{"formula": "rock salt lithium iodide", "lab value": "volume 27.00 Å³/atom (diffraction)", "xc": "SevenNet-0 (machine-learned potential)", "average volume per atom [A^3/atom]": 27}
{"formula": "Sc₂InN₃", "sg": "P-3m1", "xc": "PBEsol", "average volume per atom [A^3/atom]": 12}
{"formula": "In₂AlAsSb₂", "sg": "I-4m2", "xc": "r2SCAN", "average volume per atom [A^3/atom]": 31}
{"formula": "white tin (tin)", "case": "at 2 GPa", "lab value": "Sn (I41/amd) at ambient pressure: volume 27.06 Å³/atom (298 K, diffraction)", "xc": "PBEsol", "average volume per atom [A^3/atom]": 26}
{"formula": "rock salt scandium antimonide", "sg": "Fm-3m", "case": "-0.5% biaxial strain in the (110) plane", "lab value": "unstrained ScSb (Fm-3m): volume 25.05 Å³/atom (diffraction)", "xc": "MACE-MPA-0 (machine-learned potential)", "average volume per atom [A^3/atom]": 25}
{"formula": "SrHgO₂", "sg": "R-3m", "lab value": "SrHgO2 (P3221): volume 20.14 Å³/atom (diffraction)", "xc": "MACE-MPA-0 (machine-learned potential)", "average volume per atom [A^3/atom]": 21}
{"formula": "TaNbN2", "sg": "P-6m2", "xc": "MACE-MPA-0 (machine-learned potential)", "average volume per atom [A^3/atom]": 11}
{"formula": "KTaO3", "sg": "Pm-3m", "lab value": "volume 12.69 Å³/atom (298 K, diffraction)", "xc": "PBE", "average volume per atom [A^3/atom]": 13}
{"formula": "fluorite-type lanthanum dihydride", "case": "-1% biaxial strain in the (001) plane", "lab value": "unstrained LaH2 (Fm-3m): volume 15.00 Å³/atom (diffraction)", "xc": "PBE", "average volume per atom [A^3/atom]": 15}
{"formula": "pyrite iron disulphide", "lab value": "volume 13.24 Å³/atom (diffraction)", "xc": "PBE", "average volume per atom [A^3/atom]": 13}
{"formula": "AuGa2", "sg": "Fm-3m", "lab value": "volume 18.57 Å³/atom (diffraction)", "xc": "PET-OMat-S (machine-learned potential)", "average volume per atom [A^3/atom]": 20}
{"formula": "AlAs (aluminum arsenide)", "case": "-1.2% uniaxial strain along [110]", "lab value": "unstrained AlAs (F-43m): volume 22.67 Å³/atom (diffraction)", "xc": "r2SCAN", "average volume per atom [A^3/atom]": 23}
{"formula": "GaAlSb₂", "sg": "R-3m", "xc": "PBEsol", "average volume per atom [A^3/atom]": 23}
{"formula": "CsCl-type MgPd", "sg": "Pm-3m", "lab value": "volume 15.78 Å³/atom (diffraction)", "xc": "LDA", "average volume per atom [A^3/atom]": 15}
{"formula": "MgCu2-type SrAl₂", "xc": "MACE-MPA-0 (machine-learned potential)", "average volume per atom [A^3/atom]": 24}
{"formula": "GaAl₂P₂As", "sg": "P3m1", "xc": "PBEsol", "average volume per atom [A^3/atom]": 21}
{"formula": "Ga₂PBi", "sg": "I-42d", "xc": "LDA", "average volume per atom [A^3/atom]": 24}
{"formula": "wurtzite beryllia", "sg": "P6₃mc", "lab value": "volume 6.90 Å³/atom (diffraction)", "xc": "LDA", "average volume per atom [A^3/atom]": 7}
{"formula": "VSc", "sg": "Pm-3m", "xc": "PBEsol", "remark": "not the ground state", "average volume per atom [A^3/atom]": 19}
{"formula": "half-Heusler TaFeSb", "sg": "F-43m", "xc": "LDA", "average volume per atom [A^3/atom]": 17}
{"formula": "SbBN₂", "sg": "P-4m2", "xc": "SCAN", "average volume per atom [A^3/atom]": 10}
{"formula": "ZnSe (zinc(II) selenide)", "case": "+1% biaxial strain in the (111) plane", "lab value": "unstrained ZnSe (F-43m): volume 22.55 Å³/atom (diffraction)", "xc": "PET-OMat-S (machine-learned potential)", "average volume per atom [A^3/atom]": 24}
{"formula": "NaLiS", "sg": "F-43m", "xc": "LDA", "average volume per atom [A^3/atom]": 19}
{"formula": "Y₂C (diyttrium carbide)", "sg": "R-3m", "lab value": "volume 22.71 Å³/atom (diffraction)", "xc": "PBE", "average volume per atom [A^3/atom]": 23}